Formula, Symmetry, System, measured, Functional, Remark, Result
CdAs2, I4122, -, "band gap = 0.99 eV (300 K, optical absorption), density = 5.86 g/cm³ (293 K)", HSE06+D3, -, computed direct band gap 1.52 eV; computed band gap including spin-orbit coupling 0.93 eV; crystallographic density D_x 6.08 g/cm^3; formation energy with respect to competing phases -7 meV/atom
ordered Hf0.5Ti0.5O2, P2_12_12, -, Hf0.5Ti0.5O2 (Pbcn): density = 7.21 g/cm³, DFT (r2SCAN), -, crystallographic density D_x 7.15 g/cm^3; formation energy with respect to competing phases 44 meV/atom; cohesion energy 7.25 eV/atom
La8MnIr24Ga15, Cmm2, -, -, DFT (r2SCAN), the magnetic order is undecided, magnetization M 0.07 μ_B/atom
Cu2HgGeTeSe3, Cm, -, -, "the study of doping limits (r²SCAN, against HSE06's band edges)", -, n-type Fermi-level pinning position below the conduction band edge -0.128 eV; p-type doping limit above the VBM -0.04 eV
ScAsS, Pnma, -, -, DFT (r2SCAN), -, crystallographic density D_x 4.62 g/cm^3; formation energy with respect to competing phases 59 meV/atom; cohesion energy 4.79 eV/atom; N(E_F) 0.01 per eV per atom
Ca3ZrTi2(BO3)6, P-3, -, -, DFT (r2SCAN), -, shear modulus 63 GPa; Young's modulus 162 GPa
ZnGa2SiP4 (110), I-42m, -, -, r²SCAN+rVV10, -, electron affinity (semilocal DFT) 3.94 eV; ionization energy (IE) calculated with a semilocal XC functional 5.62 eV
La24InTi7O48, P1, -, -, hybrid DFT (HSE06), -, computed E_g 1.27 eV
AlTaO4, C2/m, -, -, G0W0 with the Bethe-Salpeter equation (from r²SCAN), -, G0W0-BSE energy of the first direct exciton 5.71 eV; computed electron–hole binding energy counted in the optical gap E_opt 1.35 eV
Mg2Ag3Zn, Cmmm, non-spin-polarized, -, DFT (r2SCAN), -, crystallographic density D_x 7.07 g/cm^3; cohesion energy 2.41 eV/atom; N(E_F) 0.247 per eV per atom
Co8RuGe8Te7, P1, -, -, r²SCANh, -, highest magnetic moment on any atom 1.48 μB; magnetization 0.00 T
BaGeO3, P2_12_12_1, -, BaGeO3 (hexagonal): density = 4.73 g/cm³, hybrid DFT (HSE06), -, computed direct band gap 5.58 eV; computed band gap including spin-orbit coupling 5.49 eV; crystallographic density D_x 4.98 g/cm^3; formation energy with respect to competing phases 24 meV/atom
LaBi5O9, Cm, -, -, G₀W₀@r²SCAN, -, computed fundamental band gap from G₀W₀ 2.21 eV
Ag4Zn3Al2 (001), P-1, -, -, r²SCAN+rVV10, -, surface energy 1.07 J m-2
MgGeAs2, I-42d, -, -, PBEsol-1/2, -, difference between the minimum direct gap and the fundamental gap in PBEsol-1/2 0.00 eV
Bi12SiO20, I23, -, -, DD-r²SCANH with spin-orbit coupling, -, DD-r²SCANH E_g(min. direct) − E_g(fundamental) 0.26 eV
CeAg3Te3, R-3, -, -, r²SCAN+rVV10, -, ΔE_f -0.67 eV/atom
SmTl2, Cmmm, -, -, RPBE, −0.11 eV on another face, E_ads(H) from RPBE -0.44 eV
Al15Sn8MoO32, P1, -, -, DFT (r2SCAN), the magnetic order is undecided, magnetization M 0.02 μ_B/atom
MgGa2GeN4, I-42m, -, -, "the study of doping limits (r²SCAN+rVV10, against HSE06's band edges)", -, n-type Fermi-level pinning position below the conduction band edge 0.66 eV; p-type doping limit above the VBM 1.71 eV
α-RbN3, I4/mcm, -, -, HSEsol, -, computed E_g 5.55 eV
Ga(NO2)(NO3)4, C2, -, -, TASK, -, computed TASK lowest direct band gap minus fundamental band gap 0.00 eV
CaMg5O6, C2/m, -, -, G₀W₀@r²SCAN, -, computed fundamental band gap from G₀W₀ 7.60 eV
Ba3ZrIr2O9, P6_3/mmc, -, -, DFT (r2SCAN), -, ΔE_f -2.45 eV/atom
Ta27S50, P1, -, -, DFT (r2SCAN), -, crystallographic density D_x 7.28 g/cm^3; formation energy with respect to competing phases -11 meV/atom; cohesion energy 5.94 eV/atom; N(E_F) 0.31 per eV per atom
MnIn8(PF6)7F6, P1, -, -, DFT (r2SCAN), the magnetic order is undecided, highest magnetic moment on any atom 2.37 μB; magnetization 0.02 T; FM stabilisation energy against the most favourable competing order 0.0 meV per magnetic atom
BaMn2O4, P2_1/m, -, -, hybrid DFT (HSE06), -, computed direct band gap 3.17 eV
FeGa (10-11), P6/mmm, -, -, DFT (r2SCAN), -, surface energy 1.89 J m-2
La2NiSb2, P6_3/mmc, temperature: 1200, -, "PET-MAD, by classical dynamics", -, "average linear CTE (300–1200 K, MD with a universal MLIP) 15.5 ppm/K"
Sr2AlNbO6, Fm-3m, -, -, GLLB-SC, -, computed difference between the direct and fundamental band gaps (GLLB-SC) 0.00 eV
SrCa11(O2)6F12, P1, -, -, DFT (r2SCAN), -, crystallographic density D_x 3.30 g/cm^3; formation energy with respect to competing phases 13 meV/atom; cohesion energy 5.12 eV/atom
Mg3SeS2, Cmc2_1, "gap: HSE06, wavelength: 589, thickness: 500", -, "r²SCAN with independent particles and HSE06's gap, at 589 nm", -, sub-direct-gap refractive index n(589 nm) 2.07; birefringence at 589 nm (if below the direct band gap) 0.021